B2 RhMn was studied in HSE (remark: without LO-TO splitting), where its highest zone-center phonon equals 218 cm⁻¹.
MoTiC (space group R3̄m) was studied in r²SCAN, where its formation energy equals -0.50 eV per atom.
TiP2O6F2 (space group P-3m1) (+1.5% biaxial strain in the (0001) plane, other dimensions held) was studied in SevenNet-l3i5+D3(BJ) (machine-learned potential) (remark: without LO-TO splitting), where its highest zone-center phonon equals 1100 cm⁻¹.
Al₃InAsSb₃ (space group R3m) was studied in DFT-LDA, where its hole mass (harmonic mean over directions) equals 0.169 m_e, its shear modulus (Hill average) equals 31.00 GPa, its Young's modulus (Hill average) equals 78.75 GPa, its elastic constant C11 equals 103.9 GPa and its elastic constant C12 equals 36.27 GPa.
TlNiSc₂ (space group P4/mmm) was studied in MACE-MPA-0 (machine-learned potential), where its volume equals 19.7 Å³ per atom.
SiO₂ (space group C2) (+1.5% uniaxial strain along [100]) was studied in GGA-PBEsol, where its lowest optical phonon at the zone centre (negative if imaginary) equals 52.77 cm⁻¹, its mean electronic relative permittivity equals 2.058 and its long-wavelength refractive index (mean over directions) equals 1.434. In experiments on unstrained SiO2 (amorphous, fused silica glass), the refractive index is 1.458 (at 589 nm). In experiments on unstrained SiO2 (phase not stated), the electronic permittivity is 2.3 (from n squared).
Within r²SCAN, Cu₂SrSiS₄ (space group I4̄2m) (+1.2% biaxial strain in the (001) plane) is found to have an energy relative to the unstrained cell of 1.433 meV/atom and a mean in-plane stress, positive in tension of 0.990 GPa.
Within PET-MAD-S 1.6 (machine-learned potential), wurtzite ZnTe (space group P63mc) (+1.5% biaxial strain in the (10-10) plane) is found to have a mean lattice thermal conductivity at 300 K of 20.31 W/(m K), a lattice thermal conductivity across the c axis at 300 K of 20.43 W/(m K), a lattice thermal conductivity along the c axis at 300 K of 20.07 W/(m K) and a mean lattice thermal conductivity at 300 K with a single isotope of each element of 21.25 W/(m K). In experiments on unstrained ZnTe (F-43m), the thermal conductivity is 13.21 W/(m K) (295 K, photopyroelectric diffusivity and effusivity). In experiments on unstrained ZnTe (cubic, F-43m), the thermal conductivity is 0.18 W/(cm K), or 18 W/(m K) (300 K).
VRb₂Cl₃F (space group Immm) (+2.4% uniaxial strain along [001]) was studied in r2SCAN+D3(BJ) (remark: not the ground state), where its largest spin moment on one atom equals 2.394 μB, its energy relative to the unstrained cell equals 2.296 meV/atom and its uniaxial stress, positive in tension equals 1.174 GPa.
Within PBEsol+DMFT, Ir₃CoW₂ (space group R3̄m) (on the lattice of Nb2CoIr3) is found to have a largest lasting moment of a d shell in the paramagnet of 0.646 μB, a largest instantaneous moment of a d shell of 1.573 μB and a mass enhancement of the quasiparticles of 1.306.
In₃CuSb₂S₂ (space group P4̄m2) was studied in HSE12s (remark: doubtful), where its computed band gap equals 0.30 eV.
Ga₂CoNb (space group P4/mmm) was studied in GGA-PBEsol, where its bulk modulus equals 177 GPa.
Within GGA-PBEsol, AlMoNbAg (space group P4mm) is found to have a lowest optical phonon at the zone centre (negative if imaginary) of 109.1 cm⁻¹.
Within MS0, RbK₅OTe₂ (space group I4mm) is found to have a formation energy of -1.10 eV per atom.
Within HSE, AgHg2BTe4 (space group I-4) is found to have an electron effective mass of 0.06 electron masses.
Within DFT-LDA, Au₉Pd₂Li (space group P3̄m1) is found to have a computed band gap of 0.00 eV.
Within PET-OMAD-S (machine-learned potential), Cu₃K₃P₂ (space group R3̄m) is found to have an elastic constant C44 of 14.91 GPa, a Poisson's ratio (Hill average) of 0.311, a longitudinal speed of sound in a polycrystal of 3.604 km/s, a transverse speed of sound in a polycrystal of 1.889 km/s and an elastic Debye temperature of 223.1 K.
rocksalt CaTe (-2.4% biaxial strain in the (001) plane) was studied in PET-OMat-S (machine-learned potential), where its mean lattice thermal conductivity at 300 K equals 11.31 W/(m K), its lattice thermal conductivity across the c axis at 300 K equals 12.78 W/(m K), its lattice thermal conductivity along the c axis at 300 K equals 8.362 W/(m K) and its mean lattice thermal conductivity at 300 K with a single isotope of each element equals 11.79 W/(m K).
BeCu₂SiS₃Se (space group Cm) was studied in PET-MAD-S 1.6+D3(BJ) (machine-learned potential), where its volume equals 17.0 Å³ per atom.
KNa3Pt2H4 (space group P-4m2) was studied in r²SCAN, where its computed smallest direct gap equals 1.662 eV.
Cs4Li4Te3S (space group I4mm) was studied in GGA-PBEsol, where its elastic constant C13 equals 9.86 GPa, its elastic constant C33 equals 24.82 GPa, its elastic constant C44 equals 7.05 GPa, its Poisson's ratio (Hill average) equals 0.238, its longitudinal speed of sound in a polycrystal equals 2.647 km/s and its transverse speed of sound in a polycrystal equals 1.552 km/s.
HfNbInC (space group P-3m1) was studied in GGA-PBEsol, where its volume equals 16.3 Å³ per atom.
Within r²SCAN, SrBaO₂ (space group P4/mmm) is found to have a computed band gap of 2.62 eV.
Within PET-OMat-S (machine-learned potential), Al₂Ga₃N₄P (space group Cm) (+2% biaxial strain in the (010) plane, other dimensions held) is found to have a lowest optical phonon at the zone centre (negative if imaginary) of 109.9 cm⁻¹.